First-principles data

Q: What does r²SCAN+DMFT at 600 K with a fixed double counting, paramagnetic, with an assumed rate for phonons give for Co2GdGe2 (space group I4/mmm) (remark: with mostly assumed scattering)?
A: The dc resistivity ρ at T = 600 K (DMFT) is 45 μΩ-cm and the thermopower at 600 K from DMFT is 31.4 μV/K.

Q: What does r2SCAN give for AlBiTeO6 (space group P-31c)?
A: The ion-clamped dielectric constant (r²SCAN) is 4.43.

Q: What does r2SCAN give for WUO5 (space group P222_1)?
A: The shear modulus μ is 70 GPa and the E is 180 GPa.

Task: estimate the AMSET without the carriers' screening of phonons (r²SCAN's bands fitted to HSE06's, with spin-orbit coupling) result for Cd2OS (space group I-42d).
Answer: electron mobility at room temperature (AMSET) 341 cm²/(V s), peak n-type thermoelectric power factor S²σ at room temperature from AMSET 2.3 μW/(cm K²), thermoelectric power from AMSET for 10¹⁹ electrons/cm³ at room temperature -92 μV/K, maximum n-type thermoelectric figure of merit at room temperature for an assumed κ_L 0.06, μ_e (AMSET, 300 K, second-best axis) 330 cm²/(V s) and electron POP scattering rate at room temperature (undoped crystal) 25.6 per ps

Q: What does HSEsol give for ZnLi2F4 (space group Imma)?
A: The magnetization M is 0.0 μB/atom.

Q: What does r²SCAN, from the optical spectrum give for Ba3CuZn3 (space group Imm2)?
A: The conduction-electron plasma energy is 3.12 eV.

Task: estimate the r2SCAN result for anti-ThCr2Si2-type BiEr2O2 (space group I4/mmm).
Answer: volume per atom 19 Å^3/atom

Q: What does r²SCAN+rVV10 give for cesium hexachlororuthenate (Cs2RuCl6) (space group Fm-3m)?
A: The theoretical band gap E_g is 0.4 eV.

Q: What does r²SCAN+rVV10 give for Zn2Ni3Ca (space group Cmmm)?
A: The shear modulus μ is 59 GPa and the E is 152 GPa.

Task: estimate the r²SCAN+rVV10 result for the AlCd2AgTe4 (110) surface (space group I-4) (remark: may be polar).
Answer: specific surface energy 0.5 J/m^2

Task: estimate the HSE06 result for Sn2CdBeP4 (space group I-4).
Answer: theoretical smallest direct band-gap energy E_g,dir 1.62 eV

Measurements on LaNi5 (Haucke compound, P6/mmm) find a band gap of 0 eV (a metal, no gap).
Task: estimate the r²SCAN+DMFT at 600 K with a fixed double counting result for CaCu5-type lanthanum pentanickel (double counting: fixed, kelvin: 600, wavelength: 250).
Answer: energy gap of the paramagnetic phase in the DMFT optical-response calculation 0.0 eV, DMFT reflectance at 250 nm 50 %, absorption coefficient at a wavelength of 250 nm from dynamical mean-field theory 115.1 per μm, ∫σ_DMFT(ω)dω/∫σ_band(ω)dω for ħω below 0.5 eV 87 %, DMFT solar absorptance of a flat metal surface 37 % and light transmittance τ_v (metal film, thickness 10 nm, DMFT) 22 %

Q: What does r²SCAN+U give for cubic perovskite UKO3?
A: The density is 6.75 g/cm^3 and the energy above the convex hull of competing phases is -64 meV per atom.

Q: What does r²SCAN+rVV10 give for InSr4O5 (space group I4)?
A: The absolute reflectance anisotropy between polarizations at 633 nm is 13 points.

Experimentally, SnSe (Fm-3m) has a volume of 27.27 Å³/atom (diffraction).
Q: What does r²SCAN+rVV10 give for rock-salt SnSe (space group Fm-3m)?
A: The volume per atom is 27 Å^3/atom.

Q: What does r2SCAN give for MnNbSi (space group P-62m)?
A: The shear modulus μ is 109 GPa and the E is 267 GPa.

Task: estimate the evGW0 result for Sr3MgTa2O9 (space group P-3m1).
Answer: theoretical band gap E_g 5.9 eV

Q: What does optB86b-vdW give for ZnPtBa2 (space group R3m)?
A: The density is 6.18 g/cm^3, the energy above the convex hull of competing phases is -11 meV per atom and the density of states at the Fermi level is 0.58 per eV per atom.

Task: estimate the r2SCAN result for the Zn4MgS5 (11-20) surface (space group P3m1).
Answer: ionisation energy 6.3 eV

Task: estimate the r2SCAN result for TlAg4Ac (space group F-43m).
Answer: volume per atom 22 Å^3/atom

Task: estimate the r2SCAN result for CdMg4S5 (space group I-4m2).
Answer: theoretical band gap E_g 3.2 eV

Task: estimate the r²SCAN+rVV10 result for Nb3NaO6 (space group Immm).
Answer: volume per atom 12 Å^3/atom

Task: estimate the r²SCAN+rVV10 result for Hg4TeSe3 (space group P-43m).
Answer: magnetization M 0.0 μB/atom

Task: estimate the r2SCAN result for the In5CdTm2 (111) surface (space group P4/mmm).
Answer: specific surface energy 0.9 J/m^2

Q: What does r²SCAN+rVV10 give for the cubic tripotassium hexafluoroaluminate (210) surface?
A: The specific surface energy is 0.5 J/m^2.

Q: What does r²SCAN+rVV10 give for In7ZnBa2 (space group P4mm)?
A: The spectral bandwidth of optical hyperbolicity is 0.02 eV, the chroma C* is 3, the lightness L* is 82, the color coordinate a* is -1, the CIE 1976 colour parameter b* is -3 and the lowest plasma energy ħω_p over all polarisations is 2.26 eV.

Task: estimate the r2SCAN result for Y3C2 (space group P-3m1).
Answer: phonon-limited resistivity at room temperature along the most conductive direction (r2SCAN, with any spin-orbit correction) 29.54 μΩ-cm

Task: estimate the r2SCAN result for Ga8SbP7 (space group F-43m).
Answer: volume per atom 21 Å^3/atom

Q: What does HSE06 give for SnGeO4 (space group I-4)?
A: The theoretical band gap E_g is 4.6 eV.

Task: estimate the r²SCAN+rVV10 result for the (100) surface of Al4SnSb2Se (space group I-42m).
Answer: specific surface energy 0.8 J/m^2

Q: What does LDA give for La2SiP (space group Cmcm)?
A: The formation energy per atom is -1.1 eV atom⁻¹.

Q: What does r2SCAN give for DyAs (space group Fm-3m) (remark: 4f levels left out)?
A: The theoretical band gap E_g is 0.0 eV.